When the (011) surface of Pd2SnBi in Pmmn is calculated with r²SCAN+rVV10, the surface energy per unit area is 1.08 J/m^2.
We ran hybrid DFT (HSE06) on Gd₄C₂I₅ in Immm, no. 71 and found that its theoretical E_gap is 0.00 eV.
We ran PBE0 on MgHfO3 in R3c and found that its theoretical E_gap is 7.65 eV.
When Ti₂MoPb(001) surface in P4/mmm, no. 123 is calculated with r²SCAN+rVV10, the surface energy per unit area is 1.42 J/m^2.
We ran r²SCAN+U on α-zinc molybdate and found that its bulk modulus B is 73 GPa.
When TbNi₄Cu in P6̄m2, no. 187 is calculated with DFT (r2SCAN), the G is 73 GPa and the Young's modulus E is 189 GPa.
As measured, Cu3(AsO4)2 (lammerite, P21/c) has a density of 5.263 g/cm³ (X-ray density from cell). When Cu3(AsO4)2 in P-1 is calculated with hybrid DFT (HSE06), the theoretical direct gap Eg^dir is 3.95 eV, the density is 4.86 g/cm3 and the ΔE vs. competing phases is -15 meV/atom.
In experiments on SrGe2 (P-3m1), the volume is 25.11 Å³/atom (diffraction). When trigonal strontium digermanide is calculated with r²SCAN+rVV10, the volume per atom is 25.0 Å³/atom.
We ran r²SCAN0 on Sr₂₃InZr₄O₃₂ in Cmmm, no. 65 and found that its theoretical E_gap is 1.73 eV.
We ran G0W0@r²SCAN on LiMgAsO4 in Pnma and found that its theoretical G₀W₀ gap is 7.32 eV.
We ran DFT (r2SCAN) on AgCu₈B₈C₃₁N₃₂ in Cm, no. 8 and found that its bulk modulus B is 55 GPa.
When ordered Mg₀.₈₇₅Cd₀.₁₂₅AlON in P1, no. 1 is calculated with hybrid DFT (HSE06), the volume per atom is 11.3 Å³/atom.
When TbRhAs in Pnma, no. 62 is calculated with DFT (r2SCAN), the ΔEf is -1.25 eV per atom.
We ran DFT-PBEsol on Co₅Ga₆(001) surface in Immm, no. 71 (spin polarization neglected) and found that its WF is 4.78 eV.
When a Ru-on-Sn substitution (Ru_{Sn}) in α-PbO2-type tin dioxide is calculated with r²SCAN, against HSE06's band edges, the donor ionisation energy (EC − ED) is 0.62 eV and the ionisation energy of the defect's deepest level with respect to the closer band edge is 0.93 eV.
We ran DFT (r2SCAN) on Zr₅Mo(101) surface in C2/m, no. 12 and found that its WF is 4.06 eV.